We ran RPBE on the (001) surface of rock-salt NaF (Fm-3m) (11.4 Å film) and found that its ionisation energy is 6.5 eV. When the (11-20) surface of MgGeN2 (P3m1) (8.0 Å film) is calculated with GGA-PBEsol, the average nearest-neighbor distance ⟨dNN⟩ is 1.867 Å, the slab thickness between the outermost nuclei is 6.916 Å and the separation of the closest pair of atoms is 1.747 Å. When HgCaF4 (Cmmm) is calculated with GGA-PBEsol, the average volume per atom is 16 Å³ per atom. When the (110) surface of AlCuCo (I4mm) (8.0 Å film) is calculated with r²SCAN, the average DOS within approximately ±0.2 eV of the Fermi level is 0.616 states/eV per atom. We ran SCAN on the neutral point defect V_Al (next to 1 Al and 3 S) in ordered AlSe0.5S0.5 (P-6m2) (under +1.5% of biaxial strain in the (0001) plane (on the ordered crystal's own axes), 32-atom cell) and found that its max. atomic spin moment ms is 0.066 μ_B. When the (110) surface of CoFeO2 (P4/mmm) (4.2 Å film) is calculated with GGA-PBEsol (remark: not the ground state), the average nearest-neighbor distance ⟨dNN⟩ is 2.038 Å, the slab thickness between the outermost nuclei is 2.356 Å and the separation of the closest pair of atoms is 2.017 Å. When the (11-20) surface of ordered Mg0.5Hg0.5Se0.5Te0.5 (R3m) (4.4 Å film) is calculated with GGA-PBE, the electron affinity χ is 3.4 eV. We ran r2SCAN+SOC on the (100) surface of CuZrHf (I4mm) (9.5 Å film) (remark: doubtful: it includes the strain energy of another functional's geometry) and found that its surface energy σ is 2.1 J m⁻². When the (11-20) surface of ScGaN2 (P3m1) (10.1 Å film) is calculated with GGA-PBEsol, the surface energy σ is 1.4 J m⁻². When the point defect N_O (site 4 of 6) in ordered Mg0.5Zn0.5O (P3m1) (16.7% N) is calculated with GGA-PBEsol, the lattice parameter along the a axis is 3.238 Å, the length of lattice vector c is 15.71 Å, the mean dopant-site bond length (CN = 4) is 2.000 Å and the ΔV_atom/V_atom is 0.212 %. We ran LDA on manganosite (MnO) (remark: not the ground state) and found that its average DOS within approximately ±0.4 eV of the Fermi level is 0.486 states/eV per atom, its spin polarisation near the Fermi level is 25.84 % and its max. atomic spin moment ms is 4.308 μ_B. In the lab, it shows an ordered moment of 4.61 μB (for Mn, at 2 K, by neutron diffraction, on a powder). We ran r²SCAN on Br substituting for Se (site 1 of 2) in Cd3S2Se (P3m1) (1 in 6) and found that its lattice parameter along the a axis is 4.238 Å, its length of lattice vector c is 20.87 Å, its mean dopant-site bond length (CN = 4) is 2.887 Å and its ΔV_atom/V_atom is 1.748 %.